At the DFT-r2SCAN level, BaSrZrMnO6 (space group F-43m) (spins parallel) shows a net magnetization of 0.30 μB per atom.
At the AM05 level, cubic vanadium bismuth oxide VBiO3 (space group Pm-3m) (remark: not the ground state) shows a net magnetization of 0.00 μB per atom.
At the DFT-PBEsol level, CrB-type manganese monoboride (+3% biaxial strain parallel to (001), zero out-of-plane strain) shows a net magnetization of 0.89 μB per atom. Experiment gives unstrained MnB (Cmcm) a saturation moment per atom of 0.77 μB (10 K, vibrating-sample magnetometry).
According to DFT-r2SCAN, rhombohedral rubidium osmium bromide RbOsBr6 (space group R-3m) (at p = 1 GPa) (remark: doubtful: two programs disagree under PBEsol) has a net magnetization of 0.38 μB per atom.